How well do first-principles methods describe EuTl2 (P63/mmc)?

Lattice constant c. Calculations give 7.781 Å with PBEsol. Experiment gives 7.964 Å (powder, diffraction).

Volume. Calculations give 31.29 Å³/atom with MACE-MPA-0 (machine-learned potential), 31.06 Å³/atom with PET-OMat-S (machine-learned potential), 28.5 Å³/atom with PBEsol and 30.01 Å³/atom with r2SCAN. In the lab it is 29.14 Å³/atom (diffraction).

Lattice constant a. Calculations give 5.038 Å with PBEsol. In the lab it is 5.035 Å (powder, diffraction).